DFT results

PBE0 gives NaLi2AlF6 [I41/acd] an average volume per atom of 11.1 Å³/atom.

r2SCAN+rVV10 predicts that CsCuAu2S2 [Cmcm] has an average volume per atom of 26.4 Å³/atom.

r2SCAN+rVV10 predicts that BaAgO2Br [Fmmm] has an average volume per atom of 20.7 Å³/atom.

r2SCAN predicts that Na2PdH4 [I4/mmm] has an average volume per atom of 12.9 Å³/atom.

HSE06 predicts that phenakite-type Li2BeF4 has an average volume per atom of 10.9 Å³/atom. Experimentally, it has a volume of 10.82 Å³/atom (diffraction).

r2SCAN+rVV10 predicts that AgNb3Te6 [P-62m] (no spin) has an average volume per atom of 27.7 Å³/atom.

r2SCAN+U gives BiNiReO6 [P-1] an average volume per atom of 15.3 Å³/atom.

r2SCAN gives CsPb3O6 [Cm] an average volume per atom of 22.2 Å³/atom.